| Crystal | Space group | Functional | Result | lab value |
|---|---|---|---|---|
| ordered K0.5Li0.5F | Pnma, No. 62 | r²SCAN | ρ_calc 2.47 g/cm3; cohesive energy of the solid 4.04 eV/atom | - |
| lanthanum copper silicide LaCuSi | P-6m2, No. 187 | r²SCAN | average volume per atom 21.5 A^3/atom | LaCuSi (P63/mmc): volume 21.41 Å³/atom (diffraction) |
| intermetallic KSrBi | P6_3/mmc, No. 194 | r²SCAN | formation energy from the elements -0.88 eV/atom | - |
| Gd3Rh2B2N3 | I4/mmm | r²SCAN | average volume per atom 13.5 A^3/atom | - |